First-principles data

Formula & Space group & Case & Functional & Remark & Result & experiment \\
\hline
wurtzite-stannite MgCu2SiS4 & - & - & hybrid DFT (HSE06) & - & computed least direct gap 3.13 eV & band gap 3.2 eV (powder, UV/Vis/NIR diffuse reflectance) \\
chalcopyrite SnMgAs2 & - & - & r2SCAN's bands fitted to HSE06's (with spin-orbit coupling) & - & band gap of the bands used, in HSE06 with spin-orbit coupling 1.20 eV & - \\
scheelite-type WBaO4 & I4_1/a, No. 88 & gap: G0W0, wavelength: 450, height: 90 & r2SCAN with the gap of G0W0 from r2SCAN, with independent particles & - & highest principal refractive index at 450 nm 1.86 & - \\
SnCd2GeP4 & I-4, No. 82 & - & DD-RSH-CAM with spin-orbit coupling & - & computed band gap 1.42 eV & - \\
wolframite-type WNiO4 & - & - & Boltzmann equation in r2SCAN+U & without scattering by spins & ratio of the best direction's lattice thermal conductivity to the worst's at 300 K by the Boltzmann equation in r2SCAN+U 1.79; lattice thermal conductivity in its worst direction at 300 K by the Boltzmann equation in r2SCAN+U 6.88 W/(m K); mean lattice thermal conductivity at 300 K by the Boltzmann equation in r2SCAN+U 9.22 W/(m K); mean lattice thermal conductivity in r2SCAN+U at 300 K in grains of 50 nm 5.0 W/(m K) & - \\
Rb3BP2 & C2/c, No. 15 & - & hybrid DFT (HSE06) & - & complexity factor of the holes in HSE06 1.4; hole mass in HSE06, in the lightest direction 2.11 mₑ; hole mass in HSE06, in the heaviest direction 3.73 mₑ; least vertical distance from the holes' band to the next, near its edge, in HSE06 0.03 eV; assured complexity factor of the holes in HSE06 1.2; assured density-of-states mass of the holes in HSE06 2.86 mₑ & - \\
perovskite AlTi3N & - & - & r2SCAN, with independent particles & - & film's extinction coefficient k at 365 nm 2.74; film's refractive index n at 365 nm 2.63 & - \\
La4Te3 & I-43d, No. 220 & - & r2SCAN+rVV10 & - & bulk modulus 63 GPa & - \\
GaZn2NaTe4(110) surface & I-42m, No. 121 & - & DFT (r2SCAN) & - & surface energy 0.25 J/m² & - \\
Tb5S7 & C2/m, No. 12 & - & r2SCAN+rVV10, with independent particles & - & film's extinction coefficient k at 193 nm 1.82; film's refractive index n at 193 nm 2.31 & - \\
Zn2Ba2Sb2O & P6_3/mmc, No. 194 & - & r2SCAN+rVV10 & - & energy of formation -1.35 eV per atom & - \\
Pb2K2Ge2O7 & P-3, No. 147 & - & Boltzmann equation in r2SCAN & - & mean width of the phonons, as a share of their frequency, in r2SCAN at 300 K 38.5 % & - \\
3R-AlCuO2 & - & - & a photodiode's simulation (drift-diffusion, with HSE06's gap and AMSET on r2SCAN's bands) & - & bandwidth-efficiency product 0.00 GHz; quantum efficiency at 355 nm 0.00 % & - \\
Au2PdY(211) surface & P4/mmm, No. 123 & - & DFT (r2SCAN) & - & work function 3.90 eV & - \\
BiTlTi6 & Pm-3, No. 200 & - & DFT (r2SCAN) & - & largest atomic moment 0.79 μB; magnetisation 0.52 T; size of the spin polarisation at Fermi level 12 %; lead of parallel spins over the best other order 10 meV per magnetic atom & - \\
CuSc2Se4 & Fd-3m & - & r2SCAN+rVV10 & - & volume 22.7 Å³ per atom & - \\
AlInN2 & Pna2_1, No. 33 & - & G0W0 with spin-orbit coupling & - & computed band gap 3.08 eV & Al0.5In0.5N (alloy, wurtzite, P63mc): optical gap 2.56 eV (film, sputtered on sapphire, degenerate n-type 10^20-10^21 cm-3, Burstein-Moss shifted) \\
CuAl2-type Ta2Ni & I4/mcm & (112) surface, no spin & DFT (r2SCAN) & - & work function 4.30 eV & - \\
SnLa2O & P4/nmm, No. 129 & - & Boltzmann equation in r2SCAN & - & share of the lattice thermal conductivity that is tunnelling between modes at 300 K by the Boltzmann equation in r2SCAN 1.62 %; mean width of the phonons, as a share of their frequency, at 300 K by the Boltzmann equation in r2SCAN 1.31 % & - \\
GaInCu2S4 & I-4, No. 82 & - & r2SCANh, of the electrons alone, at long wavelengths & - & birefringence 0.007; refractive index 2.612 & - \\
SrRuSi2 & P21/m & (101) surface & DFT (r2SCAN) & - & surface energy 1.21 J/m² & - \\
SnSiO3 & R-3, No. 148 & - & strained cells' stresses (r2SCAN+rVV10) & - & longitudinal modulus, as AMSET was given it 115 GPa & - \\
Ga2C4As2N2H16Se7 & C2/c, No. 15 & - & r2SCAN+rVV10 & - & net moment 0.00 μB per atom & - \\
InSc2S(10-12) surface & P6_3/mmc, No. 194 & - & DFT (r2SCAN) & - & surface energy 1.16 J/m² & - \\